Within r2SCAN meta-GGA, rhombohedral ScTi4S8 [R-3m, #166] is found to have a unscreened plasma energy of free electrons of 3.12 eV, a least unscreened plasma energy over polarisations of 1.82 eV, a sunlight absorbed by an opaque piece of 64 %, a daylight through a 10 nm film of 45 % and a mean interband ε2 from 800 to 2500 nm of 4.6.
Within r2SCAN meta-GGA, monoclinic Sr2Ir2Zn3Ga [Cm, #8] is found to have a unscreened plasma energy of free electrons of 3.70 eV, a least unscreened plasma energy over polarisations of 2.35 eV, a lowest plasmon of 11.69 eV, a plasmonic quality −ε1/ε2 at 633 nm of 0.39, a sunlight absorbed by an opaque piece of 41 % and a daylight through a 10 nm film of 28 %.
rhombohedral Sc4RhAu2Zn [R-3m, #166] was studied in r2SCAN meta-GGA, where its unscreened plasma energy of free electrons equals 4.57 eV, its least unscreened plasma energy over polarisations equals 4.01 eV, its lowest plasmon equals 12.30 eV, its plasmonic quality −ε1/ε2 at 633 nm equals 0.31, its sunlight absorbed by an opaque piece equals 41 % and its daylight through a 10 nm film equals 46 %.
Within r2SCAN meta-GGA, TiNiZnIn [F-43m] is found to have a unscreened plasma energy of free electrons of 4.22 eV, a lowest plasmon of 13.75 eV, a sunlight absorbed by an opaque piece of 50 %, a daylight through a 10 nm film of 28 % and a mean interband ε2 from 800 to 2500 nm of 20.
hexagonal Mo4Mn3 [P6/mmm, #191] was studied in r2SCAN meta-GGA, where its unscreened plasma energy of free electrons equals 2.15 eV, its least unscreened plasma energy over polarisations equals 1.70 eV, its lowest plasmon equals 11.19 eV, its plasmonic quality −ε1/ε2 at 633 nm equals 0.07, its sunlight absorbed by an opaque piece equals 35 % and its daylight through a 10 nm film equals 14 %.
tetragonal MgCu3 [I4/mmm, #139] was studied in r2SCAN meta-GGA, where its unscreened plasma energy of free electrons equals 8.63 eV, its least unscreened plasma energy over polarisations equals 8.51 eV, its lowest plasmon equals 10.22 eV, its plasmonic quality −ε1/ε2 at 633 nm equals 4.0, its sunlight absorbed by an opaque piece equals 19 % and its daylight through a 10 nm film equals 54 %.
hexagonal SrAl [P63/mmc, #194] was studied in r²SCAN+rVV10, where its unscreened plasma energy of free electrons equals 2.24 eV, its least unscreened plasma energy over polarisations equals 1.54 eV, its lowest plasmon equals 9.94 eV, its plasmonic quality −ε1/ε2 at 633 nm equals 0.23, its sunlight absorbed by an opaque piece equals 46 % and its daylight through a 10 nm film equals 38 %.
AcRuPN [P4/nmm] was studied in r2SCAN meta-GGA, where its unscreened plasma energy of free electrons equals 3.77 eV, its least unscreened plasma energy over polarisations equals 3.54 eV, its lowest plasmon equals 1.02 eV, its interband onset equals 1.03 eV, its width of clear window above plasmon equals 0.02 eV and its sunlight absorbed by an opaque piece equals 65 %.
Within r2SCAN meta-GGA, hexagonal La3Mg3IrPt2 [P-62m, #189] is found to have a unscreened plasma energy of free electrons of 3.03 eV, a least unscreened plasma energy over polarisations of 2.73 eV, a lowest plasmon of 12.08 eV, a plasmonic quality −ε1/ε2 at 633 nm of 0.52, a sunlight absorbed by an opaque piece of 40 % and a daylight through a 10 nm film of 38 %.
rhombohedral Mg3TiTa3N8 [R-3m, #166] was studied in r2SCAN meta-GGA, where its unscreened plasma energy of free electrons equals 3.16 eV, its least unscreened plasma energy over polarisations equals 2.61 eV, its lowest plasmon equals 1.21 eV, its width of clear window above plasmon equals 0.94 eV, its sunlight absorbed by an opaque piece equals 68 % and its daylight through a 10 nm film equals 66 %.
monoclinic AgAu7In2Bi2 [C2/m, #12] was studied in r2SCAN meta-GGA, where its unscreened plasma energy of free electrons equals 5.45 eV, its least unscreened plasma energy over polarisations equals 4.04 eV, its lowest plasmon equals 9.23 eV, its plasmonic quality −ε1/ε2 at 633 nm equals 1.6, its sunlight absorbed by an opaque piece equals 20 % and its daylight through a 10 nm film equals 28 %.
Within r2SCAN meta-GGA, rhombohedral Sc8As3Te4Se [R-3m, #166] is found to have a unscreened plasma energy of free electrons of 3.15 eV, a least unscreened plasma energy over polarisations of 2.18 eV, a lowest plasmon of 17.14 eV, a sunlight absorbed by an opaque piece of 60 %, a daylight through a 10 nm film of 50 % and a width of hyperbolic range of 0.44 eV.
Within r2SCAN meta-GGA, hexagonal ZrTiCSe [P-6m2, #187] is found to have a unscreened plasma energy of free electrons of 2.61 eV, a least unscreened plasma energy over polarisations of 2.02 eV, a lowest plasmon of 8.57 eV, a sunlight absorbed by an opaque piece of 49 %, a daylight through a 10 nm film of 40 % and a width of hyperbolic range of 0.00 eV.
Within r2SCAN meta-GGA, tetragonal Pa2RhC2 [I4/mmm, #139] is found to have a unscreened plasma energy of free electrons of 3.80 eV, a least unscreened plasma energy over polarisations of 1.85 eV, a lowest plasmon of 16.28 eV, a sunlight absorbed by an opaque piece of 49 %, a daylight through a 10 nm film of 19 % and a width of hyperbolic range of 0.26 eV.
Within r2SCAN meta-GGA, orthorhombic Sr2Al3Si [Pmm2, #25] is found to have a unscreened plasma energy of free electrons of 3.00 eV, a least unscreened plasma energy over polarisations of 2.82 eV, a lowest plasmon of 12.12 eV, a sunlight absorbed by an opaque piece of 58 %, a daylight through a 10 nm film of 28 % and a width of hyperbolic range of 0.00 eV.
Within r2SCAN meta-GGA, tetragonal Ni3AuGa2 [P4/mmm, #123] is found to have a unscreened plasma energy of free electrons of 5.96 eV, a least unscreened plasma energy over polarisations of 5.53 eV, a lowest plasmon of 13.57 eV, a plasmonic quality −ε1/ε2 at 633 nm of 0.54, a sunlight absorbed by an opaque piece of 37 % and a daylight through a 10 nm film of 36 %.
Within r2SCAN meta-GGA, MgIn2Sn [P4mm] is found to have a unscreened plasma energy of free electrons of 8.30 eV, a least unscreened plasma energy over polarisations of 7.85 eV, a lowest plasmon of 11.83 eV, a plasmonic quality −ε1/ε2 at 633 nm of 1.8, a sunlight absorbed by an opaque piece of 13 % and a daylight through a 10 nm film of 13 %.
rhombohedral Pt2Te3 [R-3c, #167] was studied in r²SCAN+rVV10, where its unscreened plasma energy of free electrons equals 3.84 eV, its least unscreened plasma energy over polarisations equals 3.75 eV, its lowest plasmon equals 18.52 eV, its sunlight absorbed by an opaque piece equals 40 %, its daylight through a 10 nm film equals 24 % and its width of hyperbolic range equals 0.00 eV.
orthorhombic W3BC [Cmcm, #63] was studied in r2SCAN meta-GGA, where its unscreened plasma energy of free electrons equals 4.98 eV, its least unscreened plasma energy over polarisations equals 4.14 eV, its plasmonic quality −ε1/ε2 at 633 nm equals 0.07, its sunlight absorbed by an opaque piece equals 37 %, its daylight through a 10 nm film equals 18 % and its width of hyperbolic range equals 0.00 eV.
Within r2SCAN meta-GGA, orthorhombic Ba2Au5Ge [Imm2, #44] is found to have a unscreened plasma energy of free electrons of 2.82 eV, a least unscreened plasma energy over polarisations of 1.83 eV, a lowest plasmon of 8.88 eV, a sunlight absorbed by an opaque piece of 47 %, a daylight through a 10 nm film of 34 % and a width of hyperbolic range of 0.00 eV.
rhombohedral MgRh2Zn2Ga2 [R-3m, #166] was studied in r2SCAN meta-GGA, where its unscreened plasma energy of free electrons equals 5.59 eV, its least unscreened plasma energy over polarisations equals 4.10 eV, its lowest plasmon equals 15.20 eV, its sunlight absorbed by an opaque piece equals 40 %, its daylight through a 10 nm film equals 32 % and its width of hyperbolic range equals 0.00 eV.
orthorhombic WRu6Al5 [Cmmm, #65] was studied in r2SCAN meta-GGA, where its unscreened plasma energy of free electrons equals 4.56 eV, its least unscreened plasma energy over polarisations equals 4.31 eV, its sunlight absorbed by an opaque piece equals 49 %, its daylight through a 10 nm film equals 29 % and its mean interband ε2 from 800 to 2500 nm equals 17.
Within r2SCAN meta-GGA, rhombohedral LaMg2Zn2Ga2 [R-3m, #166] is found to have a unscreened plasma energy of free electrons of 3.88 eV, a least unscreened plasma energy over polarisations of 3.05 eV, a lowest plasmon of 12.89 eV, a sunlight absorbed by an opaque piece of 44 %, a daylight through a 10 nm film of 15 % and a width of hyperbolic range of 0.00 eV.
hexagonal ZrN [P63/mmc, #194] was studied in r2SCAN meta-GGA, where its unscreened plasma energy of free electrons equals 5.12 eV, its least unscreened plasma energy over polarisations equals 3.49 eV, its lowest plasmon equals 14.11 eV, its interband onset equals 2.02 eV, its sunlight absorbed by an opaque piece equals 53 % and its daylight through a 10 nm film equals 57 %. In experiments on ZrN (Fm-3m), the plasma energy is 7.35 eV (film, 295 K, Drude-Lorentz fit to published optical spectra).